Compound, Space group, System, expt., Functional, Remark, Result
yttrium aluminum nitride YAl5N6, P-3m1, -, -, r2SCAN, -, mean electron effective mass 0.57 electron masses
HfZrSi2, P4/mmm, -, -, PBE, -, density 6.959 g/cm³; mean distance to the nearest neighbour 2.689 Å; lattice constant a 3.803 Å; lattice constant c 5.378 Å; mean distance from the Si site to its 6 nearest neighbours 2.689 Å
WNiAl2, Fm-3m, -, -, r2SCAN, without LO-TO splitting, highest zone-center phonon frequency 317 cm⁻¹
RhCu, P-6m2, -, -, PBEsol, -, formation energy 0.11 eV per atom
Cu2NiF6, P42/mnm, -, -, r2SCAN, -, net magnetic moment 0.00 μB per atom
1T-CoTe2, -, -, CoTe2 (Pnnm): volume 21.60 Å³/atom (diffraction), rev-vdW-DF2, -, volume 22.4 Å³ per atom
Ni2AsSb, P-6m2, at 4 GPa, -, PBEsol, -, change in volume -2.631 %
In2Ga5P7, R3m, -, -, GFN1-xTB (tight binding), -, volume 23.3 Å³ per atom
GaPSe4, I-4, -3.6% (001) biaxial strain, -, PBE, -, mean electron effective mass 0.75 electron masses
magnesium zinc oxide MgZn2O3, Imm2, P = 10 GPa, "MgZn2O3 (alloy, P63mc): band gap 3.99 eV (film, optical transmission)", vdW-DF-cx, -, calculated band gap 1.73 eV
ordered Sn0.5Ge1.5SiN4, Pm, uniaxial [100] strain of -1.5%, -, PBEsol, -, "energy relative to the unstrained cell 1.573 meV/atom; uniaxial stress, positive in tension -2.584 GPa"
mercury bromide HgBr, I4/mmm, uniaxial [100] strain of +1.6%, -, MACE-MPA-0+D3(BJ) (machine-learned potential), -, "energy relative to the unstrained cell 0.176 meV/atom; uniaxial stress, positive in tension 0.111 GPa"
hcp Mg, P63/mmc, "+3% biaxial strain in the (10-10) plane, other dimensions held", -, PBE+D3(BJ), -, "density of states within about 0.2 eV of the Fermi level 0.418 states/eV per atom; energy relative to the unstrained cell 10.77 meV/atom; mean in-plane stress, positive in tension 2.409 GPa"
Au2In intermetallic, P63/mmc, -, -, PET-OMat-S (machine-learned potential), without LO-TO splitting, highest zone-center phonon frequency 134 cm⁻¹
gadolinium nickel phosphide Gd2Ni12P7, P-6, -, -, PBE+U, -, volume 12.5 Å³ per atom
TaRuRhCo intermetallic, Pmmm, uniaxial [010] strain of -1.5%, -, PET-OMat-S (machine-learned potential), -, volume 13.8 Å³ per atom